r²SCAN+rVV10 predicts that K2Cu2TiS4 (C222) has a formation energy per atom of -1.24 eV per atom.
DFT (PBE) gives Cs2HfI6 (Fm-3m) a volume per atom of 48.1 Å3/atom. In the lab, Cs2HfI6 (Fm-3m) shows a volume of 43.46 Å³/atom (diffraction).
DFT (r2SCAN) predicts that Cs2KCd3P3 (P4/nmm) has a calculated density of 4.69 g/cm³, an energy above the convex hull of competing phases of 11 meV atom⁻¹ and a crystal binding energy relative to isolated atoms of 2.19 eV per atom.
DFT (r2SCAN) predicts that TaVW (I4mm) has a volume per atom of 15.7 Å3/atom.
DFT (r2SCAN) gives Pb2Pd(SeO3)2Cl2 (P21/c) a net spin moment of 0.00 μB/atom.
hybrid DFT (HSE06) gives TlTeF5 (P1) a theoretical band-gap energy of 5.85 eV.
DFT (PBE) predicts that Li4CaTe3 (R-3m) has a formation energy per atom of -1.20 eV per atom.
r²SCAN+rVV10 gives ordered In0.5Al0.5P (I-42d) a calculated density of 3.72 g/cm³, an energy above the convex hull of competing phases of -2 meV atom⁻¹ and a crystal binding energy relative to isolated atoms of 3.91 eV per atom.
DFT (r2SCAN) gives Pt2Mo-type VNi2 a volume per atom of 11.1 Å3/atom. Experimentally, VNi2 (Immm) has a volume of 11.57 Å³/atom (diffraction).
r²SCAN+rVV10 gives V2O5 (Pnma) a volume per atom of 12.1 Å3/atom. In experiments on V2O5 (Pmmn), the volume is 12.65 Å³/atom (diffraction).
r²SCAN+rVV10 gives Li2SrTe2 (P-3m1) a net spin moment of 0.00 μB/atom.
r²SCAN+U gives CaLaCrO4 (Cmc21) a formation energy per atom of -3.18 eV per atom.